{"compound": "rhombohedral aluminum carbide", "system": "under 16 GPa pressure", "method": "r2SCAN meta-GGA", "volume per atom [Å3/atom]": 10.6, "measured": "Al4C3 (R-3m) at ambient pressure: volume = 11.42 Å³/atom (diffraction)"}
{"compound": "rock-salt SrS", "space_group": "Fm-3m", "system": "-0.75% biaxial strain in the (001) plane", "method": "SevenNet-0 (machine-learned potential)", "volume per atom [Å3/atom]": 27.6, "measured": "unstrained SrS (Fm-3m): volume = 27.27 Å³/atom (diffraction)"}
{"compound": "zinc-blende GaP", "space_group": "F-43m", "method": "GFN1-xTB (tight binding)", "volume per atom [Å3/atom]": 22.5, "measured": "volume = 20.24 Å³/atom (diffraction)"}
{"compound": "GaAl₂BN₄", "space_group": "I4̄2m, no. 121", "method": "DFT (PBEsol)", "ΔEf [eV per atom]": -1.10}
{"compound": "Mg₃BiSb", "space_group": "C2/m, no. 12", "method": "PET-OMAD-S (machine-learned potential)", "mixing energy relative to Mg₃Sb₂ and Mg₃Bi₂ in the P3̄m1 structure [meV per atom]": 3.999}
{"compound": "α-tantalum", "method": "r2SCAN meta-GGA", "electronic density of states near the Fermi level (within about 0.4 eV) [states/eV per atom]": 1.236, "ħω_p (directional average) [eV]": 8.870, "orientation-averaged ρλ product [10⁻¹⁶ Ω m²]": 4.322, "measured": "plasma energy = 7.2 eV (295 K, Drude fit)"}
{"compound": "antiperovskite Ca₃GeN", "method": "DFT (PBEsol)", "volume per atom [Å3/atom]": 21.5, "measured": "volume = 21.53 Å³/atom (diffraction)"}
{"compound": "hcp silver", "space_group": "P6₃/mmc, no. 194", "system": "relaxed from hcp", "method": "r2SCAN meta-GGA", "ρ0λ along c [10⁻¹⁶ Ω m²]": 8.784}
{"compound": "ScAuGe", "space_group": "P63mc", "system": "+1% biaxial strain in the (0001) plane, other dimensions held", "method": "DFT (PBEsol)", "ħω_p (directional average) [eV]": 1.528, "basal-plane Drude plasma energy ħω_p [eV]": 1.684, "free-carrier plasma energy in the c direction [eV]": 1.153, "orientation-averaged ρλ product [10⁻¹⁶ Ω m²]": 76.16, "(ρλ)_ab [10⁻¹⁶ Ω m²]": 73.03, "ρ0λ along c [10⁻¹⁶ Ω m²]": 83.30}
{"compound": "zinc-blende indium antimonide", "system": "under 8 GPa pressure", "method": "DFT (PBEsol)", "G_Hill [GPa]": 19.69, "Young's modulus (Voigt–Reuss–Hill average) [GPa]": 54.52, "elastic modulus C11 [GPa]": 94.55, "elastic modulus C12 [GPa]": 70.57, "elastic modulus C44 [GPa]": 27.46, "measured": "InSb (ZnS type, F-43m) at ambient pressure: C12 = 36.7 GPa (single crystal, adiabatic); InSb (cubic, F-43m) at ambient pressure: C44 = 30.2 GPa (single crystal, 298 K); InSb (zincblende, F-43m) at ambient pressure: shear modulus = 24.2 GPa (isotropic polycrystal average), Young's modulus = 61.9 GPa (isotropic polycrystal average), C11 = 67.2 GPa (298 K)"}
{"compound": "SrHgO₂", "space_group": "R3̄m, no. 166", "method": "DFT (PBEsol)", "elastic modulus C33 [GPa]": 193.6, "elastic modulus C44 [GPa]": 5.18, "VRH Poisson's ratio": 0.387}
{"compound": "W2NbCN2", "space_group": "P3m1", "method": "DFT (PBEsol)", "electronic density of states near the Fermi level (within about 0.2 eV) [states/eV per atom]": 0.319, "G_Hill [GPa]": 221.7, "Young's modulus (Voigt–Reuss–Hill average) [GPa]": 555.5, "elastic modulus C11 [GPa]": 666.3, "elastic modulus C12 [GPa]": 194.9, "elastic modulus C13 [GPa]": 222.2}
{"compound": "ZnSiN₂ (zinc silicon nitride)", "space_group": "R3̄m, no. 166", "method": "DFT-LDA", "conduction-band effective mass [mₑ]": 0.43}
{"compound": "Ru2P", "space_group": "Fm-3m", "method": "PET-OMAD-S (machine-learned potential)", "volume per atom [Å3/atom]": 13.7, "measured": "Ru2P (Pnma): volume = 13.09 Å³/atom (diffraction)"}
{"compound": "alpha-titanium", "space_group": "P6₃/mmc, no. 194", "method": "DFT (PBEsol)", "volume per atom [Å3/atom]": 16.7, "measured": "volume = 17.66 Å³/atom (diffraction)"}
{"compound": "GaBNP", "space_group": "P3m1, no. 156", "system": "-1.5% biaxial strain parallel to (0001)", "method": "DFT (PBEsol)", "elastic modulus C13 [GPa]": 58.34, "elastic modulus C33 [GPa]": 463.3, "elastic modulus C44 [GPa]": 85.19, "elastic strain energy [meV per atom]": 7.403, "mean biaxial stress (tension positive) [GPa]": -6.724, "VRH Poisson's ratio": 0.227}